r2SCAN+rVV10 run on NbPtS2Se2 (space group C2/m) finished: density of states N(E) averaged over approximately EF ± 0.2 eV = 0.530 states/eV per atom
GW (G0W0 from PBE) run on WSeTe (space group P-6m2) finished: calculated Eg^dir = 0.997 eV
DFT (PBEsol) run on TaW3 (space group #166) finished: average volume per atom = 16.5 Å³ per atom
SevenNet-0 (machine-learned potential) run on ILaO (space group #129) finished: enthalpy of formation = -2.91 eV/atom
r2SCAN meta-GGA run on O5PbSe2 (space group #14), under uniaxial strain of -0.5% in the [010] direction finished: average volume per atom = 15.9 Å³ per atom; vs measured: unstrained O5PbSe2 (P21/c): volume = 15.58 Å³/atom (295 K, diffraction)
DFT (PBEsol) run on LaN4Sc3 (space group #221), Imma configuration, 50% heteroatomic pairs (remark: doubtful: it includes the strain energy of another functional's geometry) finished: total energy with respect to the Cmmm-ordered phase = 110.1 meV/atom
DFT (PBE) run on CrF6Rb2Tl (space group #225) finished: net magnetization = 0.30 μB/atom
SevenNet-l3i5 (machine-learned potential) run on BaAl2HfO6 (space group R32) finished: average volume per atom = 11.1 Å³ per atom